Calculated properties

Bi1 Ce2 O2 (I4/mmm, no. 139) (+3% (100) biaxial strain) was studied in SCAN, where its spin polarisation near the Fermi level equals 75.97 % and its maximum local spin moment equals 0.743 Bohr magnetons.

Al1 Ga1 In4 N6 (Cm, no. 8) (-2% [001] uniaxial strain) was studied in PET-OMAD-S (machine-learned potential), where its volume equals 13.8 Å³ per atom.

Within rigid-ion Morse (force field), O8 Si3 Ti1 (P-3m1, no. 164) (P3m1 atomic arrangement with 20% mixed pairs) is found to have a configurational energy relative to the ordered P3m1 structure containing 50% unlike pairs of 22.49 meV/atom.

Within DFT-PBEsol, Mo1 N2 W1 (P-3m1, no. 164) is found to have a DOS near EF (about ±0.2 eV) of 0.431 states/eV per atom and a ⟨vF⟩ of 7.447 10⁵ m/s.

Within RPBE, Li2TaNbS6 (R3) (+2% biaxial strain in the (0001) plane, other dimensions held) is found to have a computed band-gap energy of 0.99 eV.

As2 Pb1 Si1 (R3m, no. 160) (+0.75% (0001) biaxial strain) was studied in PBE+D3(BJ), where its out-of-plane strain normal to (0001) equals -0.177 %.

A sheet of BiSbSe3 was studied in HSE06@PBE (remark: doubtful), where its electron affinity χ equals 4.79 eV.

Within DFT-PBEsol, Ge7 S2 Se6 Sn1 (Pm, no. 6) (-1.6% (001) biaxial strain) (remark: doubtful: the gap is so narrow that the bands may be inverted) is found to have an orientationally averaged effective hole mass (harmonic average) of 0.438 mₑ.

Within DFT-PBEsol, Si4 Ti1 V1 (Amm2, no. 38) (+2.4% (010) biaxial strain) is found to have a DOS near EF (about ±0.2 eV) of 0.518 states/eV per atom, a strain energy Es of 12.02 meV/atom and an average in-plane stress (tensile positive) of 6.005 GPa.

Within vdW-DF2, Nb1 O4 Sc1 (P-4m2, no. 115) (remark: doubtful) is found to have an average electron effective mass of 0.63 mₑ.

C2 Ge1 Ti1 (P63mc, no. 186) (under biaxial strain of +1.6% in the (0001) plane, other dimensions fixed) was studied in PBE0, where its computed lowest direct band-gap energy E_dir equals 2.945 eV.

Within DFT-r2SCAN, MgCoGeO4 (Pnma) is found to have a maximum local spin moment of 2.700 Bohr magnetons.

Cr4 Li1 Na2 O8 (Pmmn, no. 59) was studied in PBE+U, where its magnetic moment equals 0.73 μB/atom.

Within DFT-PBE, LiMnAsO4 (I-4) (+1.6% uniaxial strain along [001]) is found to have a unit-cell parameter a of 4.944 Å, a unit-cell parameter c of 8.079 Å, a theoretical density of 3.377 g/cm3, a mean NN distance of 1.819 Å, a shortest O–neighbor distance in the first coordination shell of 1.728 Å and a longest O–X distance (X = first-shell neighbor) of 1.728 Å.

Al2 As1 Sb1 (R3m, no. 160) (+2.25% shear, axes [1-100] and [0001]) was studied in HSE06@PBE, where its computed lowest direct band-gap energy E_dir equals 0.950 eV.

TiIr4Al (F-43m) (on the lattice of TiCo4Al) was studied in DFT-r2SCAN, where its DOS near EF (about ±0.2 eV) equals 0.532 states/eV per atom.

Within DFT-PBEsol, Al1 Hf1 Pd1 (F-43m, no. 216) (remark: without LO-TO splitting) is found to have a highest phonon wavenumber at q = 0 (without LO–TO splitting) of 247 cm-1.

Within r2SCAN+rVV10, Co1 Mo1 (Pm-3m, no. 221) (remark: not the ground state) is found to have a DOS near EF (about ±0.2 eV) of 0.761 states/eV per atom, a spin polarisation near the Fermi level of 16.88 % and a maximum local spin moment of 1.814 Bohr magnetons.

Within DFT-PBEsol, N2 V1 Zr1 (P4/mmm, no. 123) (+1.5% [110] uniaxial strain) is found to have a volume of 10.5 Å³ per atom.

Within DFT (LDA), TiSnS3Se (P3m1) (-3% biaxial strain in the (0001) plane) is found to have a volume of 19.6 Å³ per atom.

Bi1 Hg1 O2 (P63/mmc, no. 194) (at 1.5 GPa) was studied in BLYP, where its DOS near EF (about ±0.2 eV) equals 0.484 states/eV per atom.

Within DFT-r2SCAN, Nb1 O4 Ta1 (Cmmm, no. 65) (at 20 GPa) is found to have a unit-cell parameter a of 6.857 Å, a cell length b of 6.866 Å, a unit-cell parameter c of 2.814 Å, a theoretical density of 8.469 g/cm3, a mean NN distance of 1.960 Å and a shortest Nb–neighbor distance in the first coordination shell of 1.970 Å.

Within DFT (LDA), O3 W1 (P-421m, no. 113) is found to have a formation enthalpy of -2.49 eV atom⁻¹. Measurements on O3 W1 (P21/c) find a formation enthalpy of -842.9 kJ/mol, or -2.184 eV/atom.

Within DFT (LDA), Te (Pm-3m, no. 221) (+2.25% shear, axes [100] and [001]) is found to have a mean NN distance of 3.131 Å, a shortest Te–neighbor distance in the first coordination shell of 3.131 Å and a longest Te–X distance (X = first-shell neighbor) of 3.131 Å.

Within DFT-PBE, MgZnO2 (P3m1) (-1% biaxial strain in the (0001) plane) is found to have an orientationally averaged effective hole mass (harmonic average) of 0.853 mₑ, a strain energy Es of 1.682 meV/atom and an average in-plane stress (tensile positive) of -2.095 GPa.

Within vdW-DF-cx, NbSeTe (P63mc) is found to have a formation enthalpy of -0.65 eV atom⁻¹.

Within HSE06@PBE, a two-dimensional crystal of Bi1 Nb1 S2 Se2 (under an in-plane biaxial strain of +4.5%) is found to have a computed band-gap energy of 1.53 eV.

Within DFT-PBE, Mn2 S1 Se1 (R-3m, no. 166) (+1.5% (0001) biaxial strain) is found to have a maximum local spin moment of 4.139 Bohr magnetons, a strain energy Es of 3.127 meV/atom and an average in-plane stress (tensile positive) of 1.855 GPa.

Within DFT-PBE, Al1 Ga1 O3 (R-3c, no. 167) is found to have an average electron effective mass of 0.32 mₑ.

Within DFT (LDA), CaSnBi2 (P4/mmm) (remark: doubtful) is found to have a ⟨vF⟩ of 7.665 10⁵ m/s.

Within DFT-PBE, Nb1 P1 (I41md, no. 109) (+3% (110) biaxial strain) is found to have a volume of 16.7 Å³ per atom.

S2 Sc1 Tl1 (P63/mmc, no. 194) (+3.6% shear, axes [0001] and [1-100]) was studied in DFT-r2SCAN, where its mean NN distance equals 2.725 Å, its shortest S–neighbor distance in the first coordination shell equals 2.591 Å and its longest S–X distance (X = first-shell neighbor) equals 2.614 Å.